Simulation summary

Calculations on silicon disulfide (P2$_1$/c, No. 14) with PBEsol0 yield a calculated lowest direct bandgap of 4.776 eV.

Calculations on Sn$_3$S$_4$Se$_2$ (P$\bar{3}$m1, No. 164) ((0001) in-plane biaxial strain of +0.75%) with revPBE+D3 yield a calculated lowest direct bandgap of 1.211 eV.

Calculations on Cs3TaO8 (I-42m) with r²SCAN yield a calculated lowest direct bandgap of 4.053 eV.

With GFN1-xTB (tight binding), we obtain for NaAg$_3$I$_4$ (P$\bar{4}$3m, No. 215) ((001) in-plane biaxial strain of -1.5%) a calculated lowest direct bandgap of 2.868 eV.

Calculations on SiSn (F-43m) with HSE yield a calculated lowest direct bandgap of 1.107 eV.

When MgO (NaCl type, Fm-3m) is measured, the band gap is 8.0 eV. Calculations on h-magnesium oxide with SCAN yield a calculated lowest direct bandgap of 3.907 eV.

In the lab, MgF2 (P42/mnm) shows a band gap of 12.4 eV (reflectance). With PBE+U, we obtain for rutile magnesium fluoride a calculated lowest direct bandgap of 6.851 eV.

Calculations on Ga$_5$AlN$_6$ (P3m1, No. 156) (in the In$_5$AlN$_6$ lattice) with LDA yield a calculated lowest direct bandgap of 0.573 eV.

With HSEsol, we obtain for jervisite (NaScSi$_2$O$_6$) a calculated lowest direct bandgap of 7.014 eV.

With HSE, we obtain for SrAl$_2$ZrO$_6$ (R32, No. 155) (external pressure of 3 GPa) a calculated lowest direct bandgap of 5.054 eV.

Experimentally, MgZn3O4 (alloy, P63mc) has a band gap of 3.83 eV (film, optical absorption). With HSE06@PBE, we obtain for MgZn$_3$O$_4$ (P3m1, No. 156) ((0001) in-plane biaxial strain of -1.5%) a calculated lowest direct bandgap of 2.819 eV.

With GW (G0W0@PBEsol), we obtain for YInF$_6$ (P4/mmm, No. 123) a calculated lowest direct bandgap of 8.815 eV.

In the lab, SiC (F-43m) shows a smallest direct gap of 6.0 eV (cubic, 300 K). With r²SCAN, we obtain for 3C-SiC (F-43m) a calculated lowest direct bandgap of 5.061 eV.

Calculations on tin tetrachloride (P2/c, No. 13) with PBE0 yield a calculated lowest direct bandgap of 4.352 eV.

With HSEsol, we obtain for HgAlGaSe$_4$ (I$\bar{4}$, No. 82) a calculated lowest direct bandgap of 2.185 eV.

Calculations on thortveitite-type magnesium pyroarsenate (uniaxial strain ε = +1% along [100]) with WC yield a calculated lowest direct bandgap of 2.860 eV.

With HSE06@PBE, we obtain for HfZrSn2Se8 (C2) (-3% biaxial strain in the (010) plane) (remark: doubtful: the step to a band edge, which was taken from another method's bands, may not hold here) a calculated lowest direct bandgap of 1.619 eV.

Calculations on defect chalcopyrite CdAl$_2$Te$_4$ with PBE0 yield a calculated lowest direct bandgap of 3.042 eV.

With LAK, we obtain for GaAlN$_2$ (P3m1, No. 156) (external pressure of 0.5 GPa) a calculated lowest direct bandgap of 3.609 eV.

Calculations on Cs$_2$RbBiF$_6$ (Fm$\bar{3}$m, No. 225) with HSE06@PBE yield a calculated lowest direct bandgap of 6.277 eV.

Calculations on disilicon dinitride oxide (Cmc2$_1$, No. 36) (uniaxial strain ε = +2% along [100]) with SCAN yield a calculated lowest direct bandgap of 5.194 eV.

With PBE0@PBE, we obtain for an ultrathin sheet of Bi$_3$SbSe$_2$Te$_4$ (-0.75% equibiaxial in-plane strain) a calculated lowest direct bandgap of 2.256 eV.

Calculations on SiGe (Cm) with HSE06@PBE yield a calculated lowest direct bandgap of 1.365 eV.

With GLLB-SC, we obtain for defect chalcopyrite ZnGa2S4 (I-4) a calculated lowest direct bandgap of 3.992 eV.